Calculated properties

1. diplatinum silicide (space group P63/mmc), at 6 GPa: DFT (PBEsol) atomic volume 14.2 Å³ per atom [measured: Pt2Si (I4/mmm) at ambient pressure: volume = 15.49 Å³/atom (diffraction)]
2. Al2B2N3As (space group P-6m2): rVV10 atomic volume 16.4 Å³ per atom
3. Li4Fe4As3Bi (space group P4mm), uniaxial strain ∥ [001]: -0.8%: MACE-MPA-0 (machine-learned potential) atomic volume 15.5 Å³ per atom
4. Ti2NbVO8 (space group Pmmm), (100) in-plane biaxial strain of +2%: DFT (PBEsol) atomic volume 10.9 Å³ per atom
5. ordered NaMg0.5Cd0.5 (space group P63/mmc), uniaxial strain ∥ [1-100]: +4.5%: DFT (LDA) atomic volume 26.0 Å³ per atom
6. ordered Sn0.3Ge0.7 (space group R3m): PET-OMAD-S (machine-learned potential) atomic volume 26.3 Å³ per atom
7. Ga5AlSb6 (space group P3m1): PET-OMAD-S (machine-learned potential) atomic volume 28.6 Å³ per atom
8. Sr2ScNbO6 (space group P4/mmm): DFT (PBEsol) atomic volume 13.2 Å³ per atom
9. nickel digermanide (space group Cmce): DFT (r2SCAN) atomic volume 14.8 Å³ per atom
10. PbSi4C5 (space group P3m1): GFN1-xTB (tight binding) atomic volume 12.3 Å³ per atom
11. B2 cobalt monoaluminide (space group Pm-3m): revPBE atomic volume 11.9 Å³ per atom
12. CsK2ScV2O8 (space group P-3m1), uniaxial strain ∥ [11-20]: -2%: DFT (PBE) atomic volume 16.6 Å³ per atom
13. ordered Ti0.5Hf0.5SSe (space group P3m1): rev-vdW-DF2 atomic volume 21.8 Å³ per atom
14. RbNiCl3 (space group P63/mmc), -1.5% biaxial strain in the (0001) plane: DFT (PBE) atomic volume 25.5 Å³ per atom [measured: unstrained RbNiCl3 (P63/mmc): volume = 24.74 Å³/atom (diffraction)]
15. Rb2PdF6 (space group Fm-3m), (001) in-plane biaxial strain of -1%: SevenNet-l3i5 (machine-learned potential) atomic volume 18.5 Å³ per atom [measured: unstrained Rb2PdF6 (Fm-3m): volume = 17.48 Å³/atom (diffraction)]
16. ordered HgTe0.75Se0.25 (space group P-43m): DFT (PBE) (remark: doubtful) atomic volume 35.3 Å³ per atom
17. TiNbRu2 (space group Fm-3m): DFT (PBE) atomic volume 15.3 Å³ per atom
18. InAlAsBi (space group Pmm2): PET-OMat-S (machine-learned potential) atomic volume 31.3 Å³ per atom
19. Mo3ReS5Se3 (space group P3m1): GFN1-xTB (tight binding) (remark: doubtful: it relaxed to a cell whose proportions differ from the given one's by over 8%) atomic volume 18.4 Å³ per atom
20. PdNi3SiGe3 (space group Pm), uniaxial strain ∥ [100]: +3.6%: DFT (LDA) atomic volume 13.3 Å³ per atom
21. plumbous oxide (space group Fm-3m): DFT (r2SCAN) atomic volume 17.7 Å³ per atom [measured: PbO (P4/nmm): volume = 19.65 Å³/atom (30 K, diffraction)]
22. potassium fluoride (space group Fm-3m), (111) in-plane biaxial strain of +2.4%: PBE+D3(BJ) atomic volume 19.5 Å³ per atom [measured: unstrained KF (Fm-3m): volume = 19.11 Å³/atom (diffraction)]
23. B1 zinc telluride: DFT (LDA) atomic volume 22.3 Å³ per atom [measured: ZnTe (F-43m): volume = 28.22 Å³/atom (diffraction)]
24. V6Cu2CO (space group P4/mmm), (001) in-plane biaxial strain of +1.5%: PET-OMAD-S (machine-learned potential) atomic volume 11.8 Å³ per atom